DFT results

According to GGA-PBE, the Sn$_{Ga}$ defect (site 4 of 5) in Ga$_{5}$AlAsSb$_{5}$ (Cm, No. 8) (doped with 20% tin) has a unit-cell parameter a of 16.25 Å, a unit-cell parameter b of 4.434 Å, a c of 10.53 Å, an average distance from the dopant site to its 4 nearest neighbors of 2.822 Å and a relative change in volume per atom of 5.140 %.
At the GGA-PBEsol level, the Au$_{Pb}$ defect in PbSe (I4/mmm, No. 139) (25% Au-doped, under +1% (001) epitaxial strain) shows a unit-cell parameter a of 4.407 Å, a c of 5.744 Å, an average distance from the dopant site to its 6 nearest neighbors of 2.967 Å and a relative change in volume per atom of -5.378 %.
According to GGA-PBEsol, the Co$_{Mn}$ defect in MnPdGe (P$\bar{6}$2m, No. 189) (1 in every 9 substituted) has a unit-cell parameter a of 6.956 Å, a c of 3.029 Å, an average distance from the dopant site to its 13 nearest neighbors of 2.756 Å and a relative change in volume per atom of -0.350 %.
At the LDA level, CuO (P4$_{2}$/mmc, No. 131) shows a unit-cell parameter a of 2.860 Å, a c of 5.057 Å, a ρ of 6.387 g/cc, an average distance from each atom to its closest neighbor of 1.909 Å and a shortest nearest-neighbor distance of 1.909 Å. Experimentally, CuO (C2/c) has a density of 6.515 g/cm³ (single crystal, X-ray density, X-ray diffraction).
At the GGA-PBE level, the Ga$_{Ge}$ defect (site 2 of 3) in Ge$_{3}$Si$_{3}$N$_{8}$ (Cc, No. 9) (1 in every 6 substituted) shows a unit-cell parameter a of 8.093 Å, a unit-cell parameter b of 13.98 Å, a c of 5.807 Å, an average distance from the dopant site to its 4 nearest neighbors of 1.896 Å and a relative change in volume per atom of 0.819 %.
According to GGA-PBE, FeSi-type CoSi has a unit-cell parameter a of 4.430 Å, a ρ of 6.646 g/cc, an average distance from each atom to its closest neighbor of 2.316 Å and a mean separation ⟨d⟩ between silicon and its 13 closest neighbors of 2.544 Å. In experiments on it, a = 4.438 Å (cubic chiral CoSi (B20)) and the density is 6.6 g/cm³ (cubic).
According to GGA-PBEsol, the In$_{Sn}$ defect (site 1 of 2) in MgCdSn$_{2}$O$_{6}$ (R3, No. 146) (1 in every 8 substituted) has a unit-cell parameter a of 5.410 Å, a c of 14.42 Å, an average distance from the dopant site to its 6 nearest neighbors of 2.174 Å and a relative change in volume per atom of 0.441 %.
At the r²SCAN level, the N$_{C}$ defect in antiperovskite Y$_{3}$InC (doped with 25% nitrogen) shows a unit-cell parameter a of 4.892 Å, an average distance from the dopant site to its 6 nearest neighbors of 2.444 Å and a relative change in volume per atom of -1.615 %.